Q: What does PBEsol+D3 give for spinel tin(IV) nitride (space group #227) (remark: doubtful: it includes the strain energy of another functional's geometry)?
A: The energy of formation is -0.1 eV/atom.

Q: What does LAK give for HfZrO4 (space group R-3m) (remark: doubtful: it includes the strain energy of another functional's geometry)?
A: The energy of formation is -3.8 eV/atom.

Q: What does DFT-PBEsol give for Sr$_{2}$TiNbO$_{6}$ (space group #87) (ε_[100] = -2%, uniaxial)?
A: The volume is 12 Å³/atom.

Task: estimate the DFT-r2SCAN result for ScNiBi (space group #216) (at the lattice parameters of ScNiSb) (remark: doubtful: the gap is so narrow that the bands may be inverted).
Answer: mean electron mass 0.74 m_e

Task: estimate the DFT-PBEsol result for CdSnGe$_{2}$O$_{7}$ (space group #5).
Answer: volume 13 Å³/atom

Q: What does PET-OMAD-S (machine-learned potential) give for In2PSb (space group P3m1)?
A: The shear modulus (Hill average) is 20.45 GPa, the Young's modulus (Hill average) is 53.98 GPa, the elastic constant C11 is 78.14 GPa, the elastic constant C12 is 39.45 GPa, the elastic constant C13 is 28.85 GPa and the elastic constant C33 is 99.52 GPa.

Task: estimate the PET-OMat-S+D3(BJ) (machine-learned potential) result for half-Heusler TaRuSb.
Answer: bulk modulus 211 GPa

Q: What does PBE+D3(BJ) give for In$_{2}$Sb$_{2}$S$_{3}$Te$_{3}$ (space group #8) (at the lattice parameters of Bi$_{2}$Sb$_{2}$S$_{3}$Te$_{3}$) (remark: doubtful: the gap is so narrow that the bands may be crossed or inverted)?
A: The theoretical band gap is 0.0 eV.

Task: estimate the DFT-PBEsol result for Mg$_{2}$Zn$_{3}$O$_{5}$ (space group #44) (+1% isotropic strain within the (010) plane).
Answer: hole mass (harmonic mean over directions) 1.172 m_e, energy relative to the unstrained cell 1.522 meV/atom and mean in-plane stress, positive in tension 2.229 GPa

Task: estimate the rSCAN result for CdZn2In2O6 (space group R3m).
Answer: mean electron mass 0.17 m_e

Q: What does DFT-PBEsol give for ZnCd3S3Se (space group P1) (P1 order with 46% unlike pairs)?
A: The energy relative to the Cm order is -1.000 meV/atom.

Q: What does HSE06@PBE give for strontium zirconium oxide (SrZrO$_{3}$) (space group #74) ((001) in-plane biaxial strain of -2.4%, no out-of-plane cell relaxation)?
A: The theoretical smallest direct gap is 5.610 eV.

Task: estimate the DFT (LDA) result for Ge$_{5}$Sn (space group #119).
Answer: density of states within about 0.2 eV of the Fermi level 0.047 states/eV per atom

Task: estimate the r²SCAN+rVV10 result for a sheet of Sn2Ge2SeTe3 (+0.8% biaxial strain in its plane) (remark: doubtful).
Answer: electron affinity 3.7 eV

Q: What does rev-vdW-DF2 give for HfPtS$_{2}$Te$_{2}$ (space group #6) (+2% isotropic strain within the (001) plane)?
A: The longest distance from S to its first shell of neighbours is 2.626 Å and the strain normal to the (001) plane is -2.091 %.

Q: What does PET-MAD-S 1.6 (machine-learned potential) give for V9Zr (space group P-6m2) (remark: without LO-TO splitting)?
A: The top optical phonon is 310 cm-1.

Q: What does DFT-PBEsol give for double perovskite Rb$_{2}$AgSbCl$_{6}$ (-2.4% isotropic strain within the (111) plane)?
A: The volume is 28 Å³/atom.

Task: estimate the DFT-PBE result for MnFeAs (space group #189) (+1.5% isotropic strain within the (10$\bar{1}$0) plane) (remark: doubtful).
Answer: density of states within about 0.2 eV of the Fermi level 0.470 states/eV per atom and spin polarisation near the Fermi level -23.69 %

Q: What does DFT-r2SCAN give for a sheet of BN (+1.6% biaxial strain in its plane) (remark: without LO-TO splitting)?
A: The top optical phonon is 1275 cm-1.

Q: What does GW (G0W0@PBE) give for YAlBN$_{3}$ (space group #156)?
A: The theoretical smallest direct gap is 2.849 eV.

Q: What does PBE+rVV10L give for ZrTaNb$_{2}$N$_{4}$ (space group #166) (under an applied pressure of 12 GPa)?
A: The density of states within about 0.2 eV of the Fermi level is 0.375 states/eV per atom.

Q: What does optB88-vdW give for Bi$_{4}$SeS (space group #164)?
A: The density of states within about 0.4 eV of the Fermi level is 0.461 states/eV per atom.

Q: What does DFT (LDA) give for K$_{2}$BrI (space group #123)?
A: The elastic constant C33 is 52.08 GPa and the elastic constant C44 is 7.79 GPa.

Task: estimate the DFT-PBE result for cubic perovskite LN (remark: doubtful).
Answer: mean electron mass 0.40 m_e

In the lab, unstrained Pt (Fm-3m) shows a volume of 15.08 Å³/atom (diffraction).
Task: estimate the DFT (LDA) result for Pt (space group Fm-3m) (+1.2% biaxial strain in the (111) plane).
Answer: volume 15 Å³/atom

Q: What does PET-OMat-S (machine-learned potential) give for Sr3VMnO8 (space group R3m) (+1% biaxial strain in the (0001) plane)?
A: The energy relative to the unstrained cell is 1.043 meV/atom and the mean in-plane stress, positive in tension is 1.144 GPa.

Task: estimate the DFT-PBEsol result for RhCuAl$_{2}$ (space group #123).
Answer: volume 13 Å³/atom

Q: What does DFT-PBE give for Ge$_{2}$SeTe (space group #166)?
A: The volume is 25 Å³/atom.

Task: estimate the rigid-ion Morse (force field) result for Ge$_{3}$SiO$_{8}$ (space group #3) (ε_[100] = +1.5%, uniaxial).
Answer: energy relative to the unstrained cell 2.396 meV/atom and uniaxial stress, positive in tension 5.616 GPa

Q: What does DFT-PBEsol give for NaSbTe$_{2}$ (space group #166) (ε_[0001] = +1.2%, uniaxial)?
A: The energy relative to the unstrained cell is 0.325 meV/atom and the uniaxial stress, positive in tension is 0.364 GPa.

Task: estimate the DFT-PBEsol result for half-Heusler TiFeSb.
Answer: net moment 0.3 μB/atom

Task: estimate the MACE-MPA-0 (machine-learned potential) result for GeZr2O6 (space group C2).
Answer: lowest optical phonon at the zone centre (negative if imaginary) 71.11 cm⁻¹